DFT-HSE06 predicts that monoclinic GeSiN2O (No. 8) (biaxial ε∥ = -2.25%, (100) plane) has a calculated smallest direct gap of 5.997 eV.

DFT-r2SCAN predicts that Ba3WV2O9 (P63/mmc) has a net moment of 0.0 μB per atom.

revPBE+D3(BJ) gives rhombohedral silver gallium oxide (No. 160) (remark: doubtful: it includes the strain energy of another functional's geometry) an energy relative to the I-42d structure of -46.91 meV/atom.

DFT-PBEsol gives orthorhombic NiPdRuSi6 (No. 44) a density of states within about 0.2 eV of the Fermi level of 0.233 states/eV per atom.

DFT-PBE predicts that cubic Al2CoZr3B (No. 227) has a largest spin moment on one atom of 0.000 μB.

DFT-PBEsol predicts that cubic zirconium dioxide (No. 225) has an energy of formation of -3.5 eV per atom. In experiments on ZrO2 (baddeleyite, P21/c), the formation enthalpy is -258.2 kcal/mol.

DFT-r2SCAN gives orthorhombic InBa2SbTe5 (No. 36) (remark: doubtful: it includes the strain energy of another functional's geometry) an energy of formation of -1.1 eV per atom.

DFT-PBEsol predicts that Mn2GaP3 (P-6m2) (at 9 GPa) has a density of states within about 0.2 eV of the Fermi level of 0.761 states/eV per atom, a spin polarisation near the Fermi level of -19.22 % and a largest spin moment on one atom of 0.212 μB.

SevenNet-l3i5 (machine-learned potential) gives beta-silicon nitride (No. 176) an energy of formation of -1.1 eV per atom. In experiments on it, the formation enthalpy is -828 kJ/mol (powder, 298.15 K, fluorine combustion calorimetry).

r²SCAN+rVV10 predicts that orthorhombic AlB5P6 (No. 38) (pressurized to 1.5 GPa) has a volume of 17 Å³ per atom.

revPBE predicts that a sheet of GaSe (-1% biaxial strain in its plane) has a calculated band gap of 2.5 eV.

DFT-r2SCAN gives a nanosheet of Bi2CuS4 (lattice fixed to that of MnBi2S4) a work function of 5.9 eV.